DFT results

orthorhombic FeMnLiNi (No. 47) / DFT (PBE) / V/N: 12.2 Å³ per atom
awaruite (Ni3Fe) / SevenNet-0 (machine-learned potential) / V/N: 11.0 Å³ per atom [lab value: volume 11.14 Å³/atom (diffraction)]